Simulation summary

Crystal; Symmetry; System; Method; Remark; Result; measured
Pb3Si; P-4m2; -; LDA; -; "density of states within about 0.2 eV of the Fermi level 0.242 states/eV per atom; mean Fermi velocity 6.443 10⁵ m/s"; -
TiSi; Cmmm; +1% (010) biaxial strain; MACE-MPA-0 (machine-learned potential); without LO-TO splitting; highest zone-center phonon frequency 362 cm-1; -
AuNi₂; I4/mmm; AFM stacking of FM (110) layers; PBE; doubtful: it includes the strain energy of another functional's geometry; energy relative to the ferromagnetic start 33.84 meV per Ni atom; -
TlBiS₂; R-3m; -; RPBE; -; volume 29.1 Å³/atom; volume 26.59 Å³/atom (295 K, diffraction)